Computed values

[DFT (r2SCAN)] fluorite CdF2 (space group #225), uniaxial strain ∥ [111]: -0.75% (remark: without LO-TO splitting): highest zone-center phonon = 315 cm⁻¹; vs experimental value: unstrained CdF2 (Fm-3m): highest zone-centre phonon 315 cm⁻¹ (300 K, Raman scattering)
[DFT (r2SCAN)] AgZnPO4 (space group #82): formation energy = -1.77 eV per atom
[DFT (PBEsol)] Ta2AlGaB2 (space group #6) (remark: doubtful: it relaxed to a cell whose proportions differ from the given one's by over 8%): density of states within about 0.4 eV of the Fermi level = 0.365 states/eV per atom, highest zone-centre vibration of the computed cell = 815.2 cm⁻¹, energy of mixing from TaAlB and TaGaB in the Cmcm structure = -5.361 meV/atom
[HISS] Ti2RuSi2 (space group #12): volume = 14.3 Å³ per atom
[PBEsol+DMFT] NbW2CN2 (space group #38): largest lasting moment of a d shell in the paramagnet = 0.027 μB, largest instantaneous moment of a d shell = 1.631 μB, mass enhancement of the quasiparticles = 1.014
[DFT (PBEsol)] Cs2SF4Cl2 (space group I4/m): formation energy = -1.83 eV per atom
[DFT (PBEsol)] Li2CuBi (space group #63): bulk modulus = 33 GPa
[TASK] Mg5STe4 (space group #119): electron effective mass = 0.46 electron masses